a-Ga-Zn-O (cation ratio Ga:Zn = 2:1), Ga atom (neighbours O at 1.85, 1.88 and 1.89 Å; nearest metal Ga at 3.04 Å; 1.84 Å from the defect) with the most spin in its sphere at an O vacancy holding one H (charge 0; as H on metal; the missing O was bonded to 2 Ga and 1 Zn; nearest metals Ga at 1.8 Å, Ga at 2.1 Å, Zn at 2.4 Å, Ga at 3.6 Å and Ga at 3.6 Å) by LAK on r²SCAN geometries (remark: not checked against measurements; a learned potential made the glass; it may ionize in a larger cell; the isotropic part lacks core polarization; this form is never the stable one in HSE06) => Fermi contact term of the ⁶⁹Ga nucleus 3894 MHz, ⁶⁹Ga hyperfine tensor eigenvalue closest to zero 3818 MHz, intermediate-magnitude ⁶⁹Ga A-tensor principal component 3818 MHz, ⁶⁹Ga hyperfine coupling A_zz (largest-magnitude principal value) 4047 MHz
reaction Ta((CH3)3CNH)N* → TaN* + (CH3)3CNH* on N-terminated ε-TaN(10-11) by optB88-vdW//rev-vdW-DF2 (remark: the same calculation in rev-vdW-DF2 missed its lab check; an earlier saddle may be higher) => barrier height from the adsorbed reactant to the transition state 0.78 eV
CH2(ads) → CH(ads) + H(ads) on Si-terminated Mo3Si(110) by rev-vdW-DF2 (remark: not checked against measurements) => reaction energy for separately adsorbed reactants and products 0.31 eV
amorphous hydrogenated silicon carbonitride (a-SiCN:H) containing 39 at.% hydrogen (Si36N22C28H54 model), reaction Si-C + H2S → Si-SH + H-C of one molecule with one Si-C bond, for a single bond of 1.9 Å chosen as representative, the attacked Si having 1 N and 3 C nearest neighbours and the leaving C having 1 H and 3 Si at 104°, 110° and 121° to the bond, before the molecule is introduced by r²SCAN+rVV10 (remark: the glass is a bond-switching model) => net charge on the attacked Si by Bader partitioning 2.82 e, Bader charge on the leaving C atom -2.09 e
amorphous Si3N4 with 4.3×10¹⁴ cm⁻² NH2 and 4.3×10¹⁴ cm⁻² NH, MoF6 adsorbed on a full inhibitor layer of acetic acid (bound by AcOH + NH2* → C2H3O2* + NH3; 4.3 per nm²), less one molecule per cell,, 1.16 nm² supercell, gas pressure 10 Pa by transition-state theory on HSE06-D3(BJ)//r²SCAN+rVV10 (remark: not checked against measurements; one patch of a glass that a learned potential made; the slab has a lower form; with estimated vibrations) => log10 θ_eq of the intact molecule at 400 °C, neglecting reactions -8.1
WAlB MAB phase by RPBE => unit-cell parameter a 3.2387 Å, unit-cell parameter b 14.0601 Å, cell parameter along the c axis 3.1352 Å; vs lab value: a = 3.202, b = 13.906, c = 3.102 Å (single crystal, 293 K, single-crystal diffraction, on the paper's own axes)
CH2CH* → CH2C* + H* on Co/Si-terminated CoSi(100) by rev-vdW-DF2 => C-H bond length in the transition state (breaking bond) 1.71 Å, ν‡ (magnitude of the imaginary frequency, fixed slab) 641 1/cm, Q_ads^TS (Bader, net) -1.13 e, zero-point energy correction to the forward activation energy -0.15 eV
amorphous RuO2 film on Ru(0001) bearing 3.8 OH/nm² (model of the native oxide on Ru), butylphosphonic acid adsorbed, lateral cell area: 1.57 nm² by transition-state theory on optB88-vdW//r²SCAN+rVV10 (remark: not checked against measurements; a lower, reacted state exists; its electronic state is in doubt; one patch of a glass that a learned potential made) => Arrhenius activation energy of molecular desorption at 250 °C 2.02 eV, common logarithm of k_des in s⁻¹ for the molecularly adsorbed species leaving intact at 150 °C -3.3, common logarithm of k_des in s⁻¹ for the molecularly adsorbed species leaving intact at 250 °C 1.3, common logarithm of k_des in s⁻¹ for the molecularly adsorbed species leaving intact at 350 °C 4.4, common logarithm of k_des in s⁻¹ for the molecularly adsorbed species leaving intact at 450 °C 6.6
diffusion of the interstitial O along the Σ3 (111)[1-10] symmetric tilt grain boundary in CsCl-type RuAl by PBEsol (remark: not checked against measurements) => E_segr vs the same defect in bulk RuAl (<0 = bound) -0.89 eV
intermediate in the gas-phase ligand-exchange reaction Rh(CH2CHCH2)3 + AlI3 → Rh(CH2CHCH2)2I + Al(CH2CHCH2)I2, singlet, both breaking and forming bonds present by PW6B95-D3(BJ)//ωB97X-D3(BJ) (remark: not checked against measurements) => relative enthalpy ΔH at 298 K (isolated reactants taken as zero) -103.0 kJ mol⁻¹
CH3Cl* → CH3* + Cl* on N/Ti-terminated TiN(100) by harmonic transition-state theory on r²SCAN+rVV10//rev-vdW-DF2 (remark: the same calculation in rev-vdW-DF2 missed its lab check on barriers; a structure isn't fully relaxed) => log10 of the forward rate constant in s⁻¹ at 200 °C 13.0, log10 of the forward rate constant in s⁻¹ at 300 °C 13.1, log10 of the forward rate constant in s⁻¹ at 400 °C 13.1, log10 of the reverse rate constant in s⁻¹ at 300 °C, per site at unit coverages -3.8, common logarithm of the reaction probability per molecule striking the surface from the gas at 300 °C 0.0
amorphous indium gallium zinc oxide with an atomic ratio of In:Ga:Zn = 1:4:1, Ga atom (bonded to 4 O at 1.83 to 1.87 Å) (the 2nd highest in coupling of 4 such), no defects, quench #1 by r²SCAN with semicore states (remark: such values missed their lab check; a learned potential made the glass) => ⁷¹Ga quadrupolar coupling constant C_Q 9.3 MHz
gaseous OsO2 by ωB97M-V//PBE0-D3(BJ) => energy of the BS singlet above the triplet 22.4 kJ mol⁻¹
hydrogen-terminated silicon (110) with one Si-H bond per top-layer atom, etch step (*Si)(*SiH)2SiF + HF(g) + HF(g) → (*SiH)2SiF2 + *SiH + HF(g) (HF breaking the Si-Si back bond, with a second HF as the proton's relay), periodic slab with a lateral area of 1.25 nm² by transition-state theory on HSE06-D3(BJ)//r²SCAN+rVV10 (remark: r2SCAN+rVV10 missed its lab check on barriers) => log base 10 of the per-second reaction rate constant of the adsorbed species at 25 °C -19.3, log base 10 of the per-second reaction rate constant of the adsorbed species at 250 °C -5.5, log base 10 of the per-second reaction rate constant of the adsorbed species at 600 °C 1.8
substitutional S on the Al site at the Σ3 (111)[1-10] symmetric tilt grain boundary of CsCl-type RhAl, optimal segregation site, A = 0.61 nm² per solute atom by r2SCAN => nearest Al neighbour distance from the S solute 2.27 Å, nearest Rh neighbour distance from the S solute 2.30 Å, Voronoi polyhedral volume of the S solute atom 14.1 Å³
an isolated pair of neutral Zn and Ag atoms, lowest electronic state found by scalar-relativistic r²SCAN => ε_HOMO(R = 0.7 Å) -4.04 eV, ε_HOMO(R = 0.8 Å) -4.67 eV, ε_HOMO(R = 0.9 Å) -5.30 eV, ε_HOMO(R = 1 Å) -5.19 eV, ε_HOMO(R = 1.1 Å) -3.96 eV, ε_HOMO(R = 1.2 Å) -3.81 eV